First-principles data

Calculations on monoclinic Bi2TaSbO8 (space group Cm) (-0.75% biaxial strain in the (010) plane) with DFT (PBE) (remark: doubtful) yield a hole effective mass (harmonic mean over directions) of 1.674 m0. With r2SCANh, we obtain for a sheet of Ti2Se3S3 (on the lattice of Hf2Se3S3) (remark: doubtful: the step to a band edge, which was taken from another method's bands, may not hold here) a calculated minimum vertical band gap of 1.182 eV. With DFT (r2SCAN), we obtain for anhydrite (calcium sulfate) (+1.6% uniaxial strain along [100]) an average volume per atom of 12.8 A^3/atom. Experimentally, unstrained CaSO4 (Cmcm) has a volume of 12.73 Å³/atom (diffraction). Calculations on In8P3As5 (space group Amm2) (Amm2 order with 42% unlike pairs) with DFT (r2SCAN) yield a formation enthalpy of -0.38 eV/atom. Calculations on rhombohedral LiSbS2 (space group R-3m) with PET-MAD-S 1.6 (machine-learned potential) (remark: without LO-TO splitting) yield a highest phonon wavenumber at q = 0 (without LO–TO splitting) of 280 1/cm. With DFT (PBE), we obtain for ScTaC2 (space group R-3m) a formation enthalpy of -0.76 eV/atom. Calculations on LaLuAl2O6 (space group I-42m) (at 3 GPa) with DFT (PBE) yield an average volume per atom of 10.5 A^3/atom. Calculations on AlB2-type NbB2 (space group P6/mmm) with DFT-LDA yield an electronic density of states near the Fermi level (within about 0.2 eV) of 0.327 states/eV per atom and a mean Fermi velocity ⟨vF⟩ of 8.445 10⁵ m/s. Calculations on triclinic GST (Ge2Sb2Te5) (space group P1) (P1 order with 44% unlike pairs) with DFT (PBE) yield a relative energy vs. Cm ordering of -0.575 meV atom⁻¹. Calculations on rhombohedral magnesium zinc selenide MgZnSe2 (space group R-3m) (at 1.5 GPa) with DFT (PBE) yield a lowest zone-center optical phonon frequency (negative if imaginary) of 51.61 1/cm. With PET-MAD-S 1.6 (machine-learned potential), we obtain for tetragonal intermetallic Hf2Au (space group I4/mmm) (-1.5% biaxial strain in the (001) plane) (remark: without LO-TO splitting) a highest phonon wavenumber at q = 0 (without LO–TO splitting) of 157 1/cm. With HSE06@PBE, we obtain for orthorhombic Ge2SeS (space group Pmc21) a calculated bandgap energy of 1.48 eV. When Ge2SeS (alloy, Pnma) is measured, the band gap is 1.38 eV (polarised absorption and photoreflectance). With CHGNet 0.3.0 (machine-learned potential), we obtain for hexagonal intermetallic TaMn2 (space group P63/mmc) a lowest zone-center optical phonon frequency (negative if imaginary) of 23.02 1/cm. Calculations on rhombohedral Ni2SbVO6 (space group R3) with DFT (r2SCAN) yield a largest local spin magnetic moment μ_spin of 1.820 μB. With DFT (PBEsol), we obtain for rhombohedral indium copper oxide InCu3O2 (space group R-3m) a formation enthalpy of -0.43 eV/atom. With DFT (PBE), we obtain for zinc-blende GaN (space group F-43m) (at 4 GPa) an average volume per atom of 11.6 A^3/atom. In the lab, GaN (P63mc) at ambient pressure shows a volume of 11.52 Å³/atom (diffraction).